| compound | space group | system | method | remark | result | measured |
|---|---|---|---|---|---|---|
| LaAlO3 | P63/mmc | - | HSE06 | - | theoretical minimum vertical band gap 5.016 eV | LaAlO3 (R-3c): band gap 5.6 eV (single crystal, optical measurement) |
| Al2CTe | I-42d | - | LDA | - | theoretical minimum vertical band gap 0.703 eV | - |
| VAlO4 | F-43m | P = 6 GPa | HSE12s | - | theoretical minimum vertical band gap 5.751 eV | - |
| Ag2InGaTe4 | I-4 | at 8 GPa | r²SCANh | - | theoretical minimum vertical band gap 1.645 eV | AgGa0.5In0.5Te2 (alloy, I-42d): band gap 1.12 eV (film, 295 K, optical absorption edge) |
| zinc-blende GaAs | F-43m | +2% biaxial strain in the (110) plane | ωB97X | - | theoretical minimum vertical band gap 4.991 eV | unstrained GaAs (zincblende, F-43m): band gap 1.42 eV (297 K, earlier measurement quoted from literature) |
| Ag2MgSiS4 | I-4 | - | HISS | - | theoretical minimum vertical band gap 3.800 eV; direction-averaged hole mass m_h (harmonic mean) 1.031 m0; Hill shear modulus 19.51 GPa; isotropic Young's modulus in the Voigt–Reuss–Hill (VRH) scheme 53.00 GPa; C11 80.73 GPa; C12 52.19 GPa | - |
| RbNa2Sc3S6 | Cm | on the lattice of RbNa2Sc3Se6 | r2SCAN | doubtful: a control may not isolate what it is meant to, or may not be quite as described | theoretical minimum vertical band gap 2.625 eV | - |
| rock-salt YN | Fm-3m | under biaxial strain of +1.5% in the (001) plane | PBEsol | doubtful: the gap is so narrow that the bands may be crossed or inverted | theoretical minimum vertical band gap 0.487 eV | unstrained YN (Fm-3m): smallest direct gap 1.45 eV (powder, optical absorption edge) |
| K5H4F | C2/m | - | PBEsol | - | theoretical minimum vertical band gap 3.640 eV | - |
| SnPb3SeTe3 | P4/mmm | - | GAM | - | theoretical minimum vertical band gap 0.239 eV | - |
| Al3InP3As | Pmm2 | - | r²SCAN0 | - | theoretical minimum vertical band gap 3.116 eV | - |
| Zn3Hg2MgS6 | P3m1 | P = 1 GPa | PBEsol+U | - | theoretical minimum vertical band gap 0.820 eV | - |
| Be2CdS2Se | Imm2 | - | HSE06 | - | theoretical minimum vertical band gap 2.665 eV | - |
| Br3F | Cmc2_1 | - | HSE06+D3 | - | theoretical minimum vertical band gap 3.133 eV | - |
| K2PbI4 | C2/m | on the lattice of Rb2PbI4 | MN12-SX | - | theoretical minimum vertical band gap 3.276 eV | - |
| CdBeSSe | P3m1 | - | HSE06@PBE | - | theoretical minimum vertical band gap 1.960 eV | - |
| TiO2 | Pna21 | - | HSE06 | - | theoretical minimum vertical band gap 5.008 eV | TiO2 (anatase, I41/amd): smallest direct gap 3.5 eV |
| SrAsH | R3m | in the SrPH lattice | B3PW91 | - | theoretical minimum vertical band gap 2.767 eV | - |
| Sr2GeSe4 | P2_1/m | in the Sr2GeS4 lattice | HSE06 | - | theoretical minimum vertical band gap 2.201 eV | unstrained Sr2GeSe4 (Ama2): band gap 2.0 eV (optical) |
| PtSnZrS6 | P3m1 | shear strain of +2.25% between the [1-100] and [0001] directions | GLLB-SC | - | theoretical minimum vertical band gap 2.010 eV | - |
| ScGaO3 | R3c | - | GW (G0W0 from r²SCAN) | - | theoretical minimum vertical band gap 6.014 eV | - |
| AgNO3 | R-3c | shear strain of +3% between the [0001] and [11-20] directions | HSE06 | - | theoretical minimum vertical band gap 3.449 eV | - |
| Al2ScYN4 | P2/m | under biaxial strain of +3.6% in the (001) plane | evGW0@r²SCAN | doubtful: the result may have an error that comes from the set-up or the analysis | theoretical minimum vertical band gap 2.052 eV | - |
| hexagonal Na3P | - | - | GLLB-SC | - | theoretical minimum vertical band gap 2.263 eV | - |
| AlCdAgTe3 | Cm | - | PBEsol+SOC | - | theoretical minimum vertical band gap 0.304 eV | - |
| SrTiP2O8 | C2/m | on the lattice of SrHfP2O8 | HISS | - | theoretical minimum vertical band gap 4.980 eV | - |
| wurtz-stannite CdAg2SiS4 | - | shear strain of +2.4% between the [010] and [100] directions | PBEsol | - | theoretical minimum vertical band gap 1.026 eV | unstrained CdAg2SiS4 (Pmn21): band gap 2.56 eV (powder, diffuse reflectance) |
| Ag2VPO6 | C2/m | +2% biaxial strain in the (010) plane | DD-r²SCANH | - | theoretical minimum vertical band gap 4.163 eV | - |
| Mg2BN2Br | C2/c | P = 2 GPa | PBEsol | - | theoretical minimum vertical band gap 3.797 eV | - |
| MgGa2Se4 | I-42m | - | evGW0@r²SCAN | - | theoretical minimum vertical band gap 2.688 eV | MgGa2Se4 (defect chalcopyrite-like, tetragonal, I-4): band gap 2.96 eV (powder, 300 K, UV-Vis-NIR diffuse reflectance) |
| RhCdTlI6 | P312 | - | HSE06 | - | theoretical minimum vertical band gap 2.144 eV | - |
| SnB2TiO6 | R-3 | under biaxial strain of +1.6% in the (11-20) plane, other dimensions fixed | HISS | - | theoretical minimum vertical band gap 3.935 eV | - |